First-principles data

Crystal, Space group, Case, Method, Volume [Å³/atom], lab value
Zn2Ge2N3Cl3, R3, -, r2SCAN meta-GGA, 15, -
TlGaSeTe, #99, under 2 GPa pressure, PET-OMAD-S (machine-learned potential), 24, -
Sr2NbTiO6, #123, -, CHGNet 0.3.0 (machine-learned potential), 13, -
wurtzite MgTe, -, -, r2SCAN meta-GGA, 34, volume 32.42 Å³/atom (diffraction)
Ba4InNbO8, #12, (100) in-plane biaxial strain of +2%, DFT (PBE), 17, -
InGaAl4Sb6, #156, -, PET-OMat-S (machine-learned potential), 31, -
PtNi3Al4, #123, (100) in-plane biaxial strain of +1%, PET-OMat-S (machine-learned potential), 13, -
PtP2, #15, -, MACE-MPA-0 (machine-learned potential), 17, PtP2 (Pa-3): volume 15.40 Å³/atom (diffraction)